DFT results

r2SCAN+rVV10, for the best-conducting or the mean polarisation run on PbTlTe2F2 in P4mm (remark: above a zero of ε1 at 2.99 eV that is too damped to count) finished: energy ħω_pl of the lowest plasma resonance (highest-conductivity or mean polarisation) = 11.35 eV
r2SCAN run on boron trioxide in Fdd2 finished: static dielectric constant = 3.8; vs measured: B2O3 (amorphous): static permittivity = 3.2 (trace sodium oxide impurity)
r2SCAN run on PdSe2Br6 in C2/m finished: electric field gradient Vzz at the Br site = 76.00 10²¹ V/m², Br quadrupolar asymmetry parameter ηQ = 0.12, NQR transition frequency ν(⁷⁹Br) = 284.3 MHz, ⁷⁹Br NQCC = 567.3 MHz
r2SCAN+D4 run on bismuth sulfide iodide in P3m1 finished: electron density-of-states effective mass = 1.82 m₀, smallest splitting between the lowest and next conduction bands near the conduction band minimum = 0.68 eV, lightest principal electron mass = 1.28 m₀, electron effective mass in the heaviest direction = 2.13 m₀, splitting between the lowest and next conduction bands at the conduction band minimum = 0.71 eV, hole density-of-states effective mass = 6.16 m₀
Boltzmann equation in r2SCAN run on AlMgLiH6 in P321, temperature: 300 finished: directionally averaged lattice contribution to the thermal conductivity at 300 K (DFT, r2SCAN) = 10.6 W/m-K, r2SCAN BTE phonon thermal conductivity κph in the direction of poorest heat conduction at 300 K = 10.07 W/m-K, κph anisotropy ratio (max/min, 300 K, r2SCAN-BTE) = 1.15, ⟨Γ/ω⟩ (phonon BTE, r2SCAN, 300 K) = 1.4 %, off-diagonal share of the lattice thermal conductivity at 300 K from r2SCAN Boltzmann transport = 4 %
r2SCAN+rVV10 with independent particles and r2SCAN+rVV10's gap run on rubidium auride in Cmcm finished: high-frequency dielectric constant ε∞ in the independent-particle approximation = 11.90, polarization-dependent absorption edge shift = 0.67 eV
G0W0 from r2SCAN run on TiPN3 in Pmc2_1, start: r²SCAN finished: smallest direct quasiparticle gap from G0W0 on top of r2SCAN = 2.41 eV, Eg,dir − Eg (G0W0 on r2SCAN) = 0.54 eV
GW (G0W0 from r2SCAN) run on aluminum antimonide finished: calculated band gap Eg = 2.03 eV; vs measured: band gap = 1.58 eV (zincblende, 300 K)
r2SCAN run on NiMgGe in Pnma finished: hyperbolic bandwidth = 0.00 eV, chroma C* = 11, L* = 77, colour coordinate a* = 3, CIELAB b* = 10, lowest principal plasma energy = 3.52 eV
a learned potential, Reuss's bound at 300 K, on a structure that the potential relaxed and DFT didn't run on Cr2Fe3B4 in Immm finished: Reuss bulk modulus at 300 K from a machine-learning interatomic potential = 203.7 GPa
r2SCAN+rVV10 run on BaSeS2 in P-42_1m finished: heat of formation = -1.31 eV/atom
PBEsol run on HfSc2Se4 in Cmmm finished: magnetic moment per atom = 0.00 μ_B/atom
PBE+D3 run on Ba2BiSbI2 in P-4m2 finished: heat of formation = -1.33 eV/atom
r2SCAN run on KNa2B3O6 in P21/c (remark: without LO-TO splitting) finished: highest-frequency Γ mode without LO–TO splitting = 1566 cm^-1
r2SCAN run on SnAlAsO6 in P312 finished: electron band mass = 0.28 m₀
r2SCAN run on TaPbS2 in R-3m finished: mean atomic volume = 22.3 Å3/atom
r2SCAN, of the electrons alone, at long wavelengths run on TiSnO4 in P2/c finished: refr. index = 2.298, birefringence Δn = 0.087
r2SCAN+rVV10 run on GaSbSe in P3m1 finished: splitting between the top two valence bands at the VBM = 0.00 eV, smallest splitting between the lowest and next conduction bands near the conduction band minimum = 0.96 eV, minimum splitting between the top two valence bands near the VBM = 0.00 eV, mean effective mass m* of the heavier charge carrier = 0.34 m₀, electron vs. hole anisotropy contrast = 10.7
r2SCAN+rVV10 run on CuLiO2 in P4_12_12 finished: heat of formation = -1.32 eV/atom
HSE06 run on KTlTe2 in P-6m2 finished: calculated band gap Eg = 0.71 eV
PBEsol run on cristobalite-type boron phosphate finished: thermal pressure coefficient at 300 K (PBEsol) = 1.00 MPa/K, spread of the three axial thermal expansion coefficients at 300 K (PBEsol) = 11.3 ppm/°C
r2SCAN run on GeP in P4/mmm finished: heat of formation = 0.13 eV/atom; vs measured: GeP (C2/m): formation enthalpy = -21 kJ/mol (298.15 K)
r2SCAN run on KPt5C11N11 in C2 finished: heat of formation = 0.12 eV/atom
r2SCAN run on NaY(CO3)2 in Pmc21 finished: D_calc = 3.43 g/cm3, decomposition energy ΔEd (compound minus competing phases) = 13 meV per atom, cohesion energy = 6.02 eV/atom
PBEsol run on Pd2BeAl in Fm-3m finished: D_calc = 8.16 g/cm3, density of states at the Fermi level = 0.37 per eV per atom
r2SCAN+rVV10 run on HgZnSiTe4 in I-4 finished: mean atomic volume = 30.7 Å3/atom
r2SCAN run on SrGeF4 in P4/nmm finished: heat of formation = -3.20 eV/atom
r2SCAN run on B19 PdTi in Pmma (remark: the magnetic order is undecided) finished: magnetic moment per atom = 0.00 μ_B/atom
r2SCAN+rVV10 run on K13Na12Cl25 in C2/m finished: magnetic moment per atom = 0.00 μ_B/atom
an independent-particle absorption spectrum (r2SCAN, shifted to HSE06's gap) run on nordenskiöldine (CaSnB2O6), gap: HSE06, wavelength: 589, thickness: 500 finished: calculated energy of the absorption threshold above the fundamental gap = 0.38 eV, polarization-dependent absorption edge shift = 0.71 eV, abs. coeff. (589 nm) = 0.00 per μm, maximum theoretical power conversion efficiency (PCE) of a solar absorber layer 500 nm thick = 0.0 %, refractive index at 589 nm = 1.74, birefringence Δn at 589 nm = 0.078; vs measured: refractive index = 1.66 (at 589 nm, along c, mineral optical data), size of the birefringence = 0.118 (nordenskioldine)
r2SCAN, of the electrons alone run on Al2BeS4 in I-42m finished: refr. index = 2.158, birefringence Δn = 0.005
vdW-DF3-opt2 run on zirconium monochloride in R-3m finished: heat of formation = -1.47 eV/atom; vs measured: formation enthalpy = -63 kcal/mol, or -1.37 eV/atom (single crystal, 298.15 K)